Computed values

Calculations on Ca4CdAs [#123] with PET-OMat-S (machine-learned potential) (remark: without LO-TO splitting) yield a highest optical phonon frequency at Γ of 180 cm^-1.
Calculations on akimotoite (MgSiO3) [R-3] (+4.5% shear strain between [11-20] and [0001]) with PBEsol (remark: without LO-TO splitting) yield a highest optical phonon frequency at Γ of 797 cm^-1. As measured, unstrained MgSiO3 (R-3) has a highest zone-centre phonon of 802 cm⁻¹ (powder, 293 K, Raman spectroscopy).
Calculations on Pt2Se3Te [#156] (+1% uniaxial strain along [1-100]) with r2SCAN+D3(BJ) (remark: without LO-TO splitting) yield a highest optical phonon frequency at Γ of 221 cm^-1.
Calculations on CaCu [#63] with r2SCAN (remark: without LO-TO splitting) yield a highest optical phonon frequency at Γ of 202 cm^-1.